Computed values

As measured, unstrained NbO4Sb (Pna21) has a volume of 13.47 Å³/atom (diffraction). At the r2SCAN level, NbO4Sb [Cmc2_1] (+0.8% biaxial strain in the (001) plane) shows an atomic volume of 14.1 Å3/atom.

At the PBEsol level, GeSe4Sn3 [Cm] (at 1 GPa) shows an atomic volume of 28.9 Å3/atom.

According to PBEsol, AlLaO8Ta2 [Imm2] has an atomic volume of 13.0 Å3/atom.

According to LDA, AsBaCu [P-6m2] has an atomic volume of 23.5 Å3/atom.

According to SOGGA, CdHg3Te4 [I-42m] has an atomic volume of 34.0 Å3/atom.

At the PBEsol level, Cu4SnPbS6 [Cm] shows an atomic volume of 20.1 Å3/atom.

At the r2SCAN+rVV10 level, FePd7 [Fm-3m] shows an atomic volume of 14.5 Å3/atom.

At the PBEsol level, W2IrRh [P4/mmm] shows an atomic volume of 14.6 Å3/atom.

According to SevenNet-0 (machine-learned potential), GeSiTa2V2 [P4mm] has an atomic volume of 15.1 Å3/atom.

At the PBEsol level, CuPt2NiAl4 [Cmmm] shows an atomic volume of 13.3 Å3/atom.

According to MACE-MPA-0 (machine-learned potential), PbS5Sn4 [R-3m] has an atomic volume of 25.5 Å3/atom.

When Mg2SiO4 (Pnma) at ambient pressure is measured, the volume is 10.31 Å³/atom (77 K, diffraction). At the PET-OMAD-S (machine-learned potential) level, magnesium orthosilicate [I-42d] (at 3 GPa) shows an atomic volume of 10.7 Å3/atom.

At the PBEsol level, GdGe2MgPt [I-4m2] shows an atomic volume of 18.5 Å3/atom.

According to rVV10, Be4SSe3 [I4mm] has an atomic volume of 18.2 Å3/atom.

At the r2SCAN level, Nb4Ni [Fmmm] shows an atomic volume of 16.5 Å3/atom.

At the r2SCAN level, BeS4SeZn4 [R3m] shows an atomic volume of 19.2 Å3/atom.